Computed values

Compound, Symmetry, Case, Theory, Remark, Result, expt.
TiV2, Fd-3m, "neutral V vacancy, 24-atom cell", WC, -, density of states within about 0.4 eV of the Fermi energy 1.606 states/eV per atom, -
monoclinic IrMgNa2O4, No. 10, "fluorine atom occupying an oxygen lattice site (F(O)) (6-fold site), 1 in every 16 substituted", HSEsol, -, density of states within about 0.4 eV of the Fermi energy 0.009 states/eV per atom; net spin magnetic moment per cell 3 Bohr magnetons; largest on-site spin moment 0.595 Bohr magnetons, -
tetragonal Al2FeMn, No. 119, -, TM, -, density of states within about 0.4 eV of the Fermi energy 0.620 states/eV per atom; spin polarization near the Fermi level -46.02 %; largest on-site spin moment 2.806 Bohr magnetons, -
trigonal CoFe4, No. 164, "nickel atom occupying an iron lattice site (Ni(Fe)) (site 3 of 4), Ni doping level: 4.17%", r2SCAN, -, density of states within about 0.4 eV of the Fermi energy 1.429 states/eV per atom, -
monoclinic AgBiZn, No. 12, -, SCAN+rVV10, -, density of states within about 0.4 eV of the Fermi energy 0.263 states/eV per atom, -
orthorhombic CuRh4Sb3Sr2, No. 21, "cobalt atom occupying a rhodium lattice site (Co(Rh)) (site 1 of 3), 1 in every 12 substituted", HSE06, -, density of states within about 0.4 eV of the Fermi energy 0.448 states/eV per atom; spin polarization near the Fermi level -1.62 %; net spin magnetic moment per cell 1.348 Bohr magnetons; largest on-site spin moment 1.809 Bohr magnetons, -
hexagonal Ge6Mn6Sc, No. 191, -, PBEsol, -, density of states within about 0.4 eV of the Fermi energy 0.589 states/eV per atom; spin polarization near the Fermi level 12.99 %; largest on-site spin moment 1.960 Bohr magnetons, "ordered moment = 1.94 μB (for Mn, 300 K, neutron powder diffraction)"
Nb6WIr, Amm2, "neutral Nb vacancy (site 2 of 4), 32-atom cell", PBEsol, -, density of states within about 0.4 eV of the Fermi energy 0.722 states/eV per atom, -
monoclinic GeNiPd3Si3, No. 6, -, optB88-vdW, -, density of states within about 0.4 eV of the Fermi energy 0.294 states/eV per atom, -
trigonal HfN6NbZr4, No. 156, "neutral missing nitrogen atom (v(N)) (site 1 of 6), 36 atoms/cell", HSE06, -, density of states within about 0.4 eV of the Fermi energy 0.294 states/eV per atom, -
Nb5Te4, I4/m, "N substituting for Te, 1 in 12", r2SCAN, -, density of states within about 0.4 eV of the Fermi energy 0.543 states/eV per atom, -
cubic Fe4TiZn, No. 216, -, r2SCAN, doubtful, density of states within about 0.4 eV of the Fermi energy 0.763 states/eV per atom; spin polarization near the Fermi level -44.25 %; largest on-site spin moment 2.432 Bohr magnetons, -
cubic Co8LiSi4Ti3, No. 221, -, r2SCAN, doubtful, density of states within about 0.4 eV of the Fermi energy 0.313 states/eV per atom, -
tetragonal SiTa2, No. 140, "indium atom occupying a silicon lattice site (In(Si)), In doping level: 25%", r2SCAN+SOC, -, density of states within about 0.4 eV of the Fermi energy 0.501 states/eV per atom, -
tetragonal ordered MgGa4.5Al0.5, No. 123, "zinc atom occupying a gallium lattice site (Zn(Ga)) (site 1 of 4), 1 in every 18 substituted", GAM, -, density of states within about 0.4 eV of the Fermi energy 0.374 states/eV per atom, -
W3CoNiAl3, P-62c, -, HSE06, -, density of states within about 0.4 eV of the Fermi energy 0.550 states/eV per atom, -
monoclinic MoN6Sc5, No. 12, -, LDA, -, density of states within about 0.4 eV of the Fermi energy 0.367 states/eV per atom, -
rhombohedral Al3Au8, No. 167, "silicon atom occupying an aluminum lattice site (Si(Al)) (site 3 of 3), 1 in every 12 substituted", r2SCAN, -, density of states within about 0.4 eV of the Fermi energy 0.195 states/eV per atom, -
Mg5In2Ga, C2/m, "neutral Mg interstitial, 32-atom cell", mBEEF, -, density of states within about 0.4 eV of the Fermi energy 0.347 states/eV per atom, -
tetragonal AgAl4Ti5, No. 123, "neutral missing silver atom (v(Ag)), 40 atoms/cell", r2SCAN, -, density of states within about 0.4 eV of the Fermi energy 0.862 states/eV per atom, -
β-BW, No. 63, "molybdenum atom occupying a tungsten lattice site (Mo(W)), 1 in every 14 substituted", PBEsol, -, density of states within about 0.4 eV of the Fermi energy 0.383 states/eV per atom, -
ZrTiV2N4, R3m, -, HSEsol, -, density of states within about 0.4 eV of the Fermi energy 0.394 states/eV per atom, -
hexagonal S4V3, No. 176, "tin atom occupying a vanadium lattice site (Sn(V)), 1 in every 12 substituted", HSE06, -, density of states within about 0.4 eV of the Fermi energy 0.184 states/eV per atom, -
trigonal Al8HfSc3, No. 156, "neutral missing scandium atom (v(Sc)) (next to 12 Al, 1 Hf and 3 Sc), 36 atoms/cell", LDA, -, density of states within about 0.4 eV of the Fermi energy 0.559 states/eV per atom, -
Ba2LaFe3O9, P-3m1, "neutral La-on-Ba antisite, 45-atom cell", PBEsol, -, density of states within about 0.4 eV of the Fermi energy 0.356 states/eV per atom; spin polarization near the Fermi level -49.21 %; net spin magnetic moment per cell 29.47 Bohr magnetons; largest on-site spin moment 2.707 Bohr magnetons, -
Sc4InBiO, P21/m, "Ta substituting for Sc (site 1 of 3), 1 in 16", HSE06, -, density of states within about 0.4 eV of the Fermi energy 0.584 states/eV per atom, -
orthorhombic AlO6Si2, No. 21, "germanium atom occupying an aluminum lattice site (Ge(Al)), 1 in every 4 substituted", r2SCAN, -, density of states within about 0.4 eV of the Fermi energy 0.553 states/eV per atom, -
CoIn2Cu2, Fmmm, -, HSE06, -, density of states within about 0.4 eV of the Fermi energy 0.322 states/eV per atom; spin polarization near the Fermi level -13.45 %; largest on-site spin moment 1.986 Bohr magnetons, -
monoclinic BaP2Pt, No. 10, -, OFR2, -, density of states within about 0.4 eV of the Fermi energy 0.124 states/eV per atom, -
orthorhombic Ga4Pt3Y2Zn, No. 21, -, r2SCAN, -, density of states within about 0.4 eV of the Fermi energy 0.476 states/eV per atom, -
trigonal Ca3LaZn8, No. 143, "neutral missing calcium atom (v(Ca)) (next to 1 Ca, 3 La and 12 Zn), 36 atoms/cell", HSE06, -, density of states within about 0.4 eV of the Fermi energy 0.402 states/eV per atom, -
orthorhombic Mo2NbSe8V, No. 25, -, PBEsol, -, density of states within about 0.4 eV of the Fermi energy 0.580 states/eV per atom; largest on-site spin moment 0.000 Bohr magnetons, -